{"formula": "RbYCdS3", "sg": "Cmcm", "xc": "G0W0 with spin-orbit coupling", "theoretical band gap [eV]": 4.28}
{"formula": "monoclinic Cu2HgSe3", "sg": "Cc, No. 9", "case": "V_Se× center, Se-rich chemical potentials", "xc": "r2SCAN+rVV10", "formation energy [eV]": 1.02}
{"formula": "monoclinic Lu2ZrO5", "sg": "C2/c, No. 15", "xc": "DFT-r2SCAN", "electronic permittivity by r2SCAN": 4.07}
{"formula": "cubic Mg3FeO4", "sg": "Pm-3m, No. 221", "xc": "r2SCAN+U", "bulk modulus [GPa]": 170, "experimental value": "Mg3FeO4 (alloy, Fm-3m): bulk modulus = 162 GPa (X-ray diffraction in a diamond anvil cell at 300 K)"}